DFT results

HSE06 gives palmierite-type Ba3V2O8 (-1.5% biaxial strain in the (0001) plane) a calculated smallest direct gap of 5.691 eV, a total energy per atom referenced to zero strain of 2.837 meV atom⁻¹ and an average in-plane stress (tensile positive) of -1.947 GPa. Experiment gives unstrained Ba3V2O8 (R-3m) a band gap of 3.8 eV (powder, diffuse reflectance).
AM05 gives HgAs2 in Pna21 a conduction-band effective mass of 0.15 m0.
optB86b-vdW gives Fe2Co in Fd-3m (on the lattice of Fe2Pd) a density of electronic states g(E) within roughly 0.2 eV on either side of the Fermi level of 1.495 states/eV per atom, an electron spin polarization in an energy window around EF of -55.75 % and a largest atomic spin magnetic moment of 2.093 μ_B.
PET-MAD-S 1.6 (machine-learned potential) gives Sn2Au4SbBi in I4/mmm a lowest zone-center optical phonon frequency (negative if imaginary) of 33.20 cm⁻¹.
PET-OMat-S (machine-learned potential) gives ZrIrZnIn in F-43m (+1% uniaxial strain along [110]) a total energy per atom referenced to zero strain of 0.253 meV atom⁻¹ and a uniaxial stress (tension positive) of 0.449 GPa.
BEEF-vdW gives TiMo5Pt2 in P-4m2 an atomic volume of 15.9 Å³ per atom.
HSE06 predicts that CoSn2 in I4/mcm (+3% uniaxial strain along [110]) has a density of electronic states g(E) within roughly 0.2 eV on either side of the Fermi level of 0.315 states/eV per atom, a total energy per atom referenced to zero strain of 9.090 meV atom⁻¹ and a uniaxial stress (tension positive) of 5.139 GPa.
PBEsol predicts that ordered In0.5Al0.5P in P-4m2 (-1.5% biaxial strain in the (100) plane) has a total energy per atom referenced to zero strain of 4.758 meV atom⁻¹ and an average in-plane stress (tensile positive) of -2.242 GPa.
rVV10 gives HfZrSeTe3 in Cm a density of electronic states g(E) within roughly 0.4 eV on either side of the Fermi level of 0.255 states/eV per atom.
LDA predicts that MgFePt2 in P4/mmm (+0.5% biaxial strain in the (001) plane) has a density of electronic states g(E) within roughly 0.2 eV on either side of the Fermi level of 0.538 states/eV per atom, a mean Fermi speed of 4.799 10⁵ m/s, an electron spin polarization in an energy window around EF of -46.16 % and a largest atomic spin magnetic moment of 2.965 μ_B.
r2SCAN gives Rb2CaPbO4 in P2/m an ε(0) of 13.1.
HSE12s predicts that Ti2TaAl3 in Pmmm has a calculated band-gap energy of 0.00 eV.
r2SCAN predicts that PtRh2Al4 in Cmmm has an EPC constant λ of 0.338 and a mean free path le of conduction electrons at 300 K of 16.37 nm.
HSE06 predicts that Cd3Zn3SeTe5 in P3m1 (+3% uniaxial strain along [0001]) has a calculated band-gap energy of 1.03 eV.
HSE06+D3(BJ) predicts that Hf3S4Se2 in P3m1 has an E_form of -1.76 eV atom⁻¹.
LDA+U gives Li2CaTiO4 in I-42m (remark: without LO-TO splitting) an ω_max(Γ) of 692 cm⁻¹.
r2SCAN+D3(BJ) predicts that InGaBP3 in P3m1 (-3% uniaxial strain along [0001], other dimensions held) has a total energy per atom referenced to zero strain of 13.14 meV atom⁻¹ and a uniaxial stress (tension positive) of -7.431 GPa.
CHGNet 0.3.0 (machine-learned potential) predicts that ordered Sr0.5Ca0.5La2InN in I4/mmm (+3.6% uniaxial strain along [110], other dimensions held) (remark: without LO-TO splitting) has an ω_max(Γ) of 246 cm⁻¹.
SevenNet-l3i5 (machine-learned potential) gives ordered Sn0.5Ge0.5 in Imm2 a lowest zone-center optical phonon frequency (negative if imaginary) of 44.94 cm⁻¹.
HSE06 gives BaCa2SrTaNbO9 in P3m1 a calculated band-gap energy of 4.70 eV.
PBEsol predicts that Al3GaPAs2Sb in P1 has a bulk modulus of 69 GPa.
TM predicts that MnAg2AuS4 in I-42m has an atomic volume of 20.9 Å³ per atom.
PBEsol gives Cs2TeBr4I2 in C2/m (remark: doubtful: it relaxed to a cell whose proportions differ from the given one's by over 8%) a bulk modulus of 11 GPa.
r2SCAN gives Zr2InAl in Cmmm an atomic volume of 20.6 Å³ per atom.
HISS+SOC predicts that Ti2CuB2 in Cmmm has an atomic volume of 10.6 Å³ per atom.
AM05 gives ordered Ti1.5Hf0.5CN in Cmmm (on the lattice of Ti3NbC2N2) a density of electronic states g(E) within roughly 0.2 eV on either side of the Fermi level of 0.307 states/eV per atom.
vdW-DF predicts that Mg2ScZn6 in P6/mmm (on the lattice of Mg2TiZn6) has a density of electronic states g(E) within roughly 0.2 eV on either side of the Fermi level of 0.461 states/eV per atom.
r2SCAN predicts that YInSSe in R3m has a lowest zone-center optical phonon frequency (negative if imaginary) of 45.83 cm⁻¹.
vdW-DF2 predicts that RhPd in P4/mmm has a density of electronic states g(E) within roughly 0.2 eV on either side of the Fermi level of 2.106 states/eV per atom and a mean Fermi speed of 2.924 10⁵ m/s.
HSE06 predicts that MnPt2 in Immm (remark: not the ground state) has an E_form of -0.53 eV atom⁻¹.
WC predicts that CrAs2 in P-6m2 has a bulk modulus of 110 GPa.
PBEsol+DMFT gives Rh3AgGa2 in P2/m a maximum dynamically screened moment of a d shell in the paramagnetic state of 0.106 μ_B, a largest instantaneous d-electron local moment of 1.180 μ_B and a mass enhancement factor of 1.173.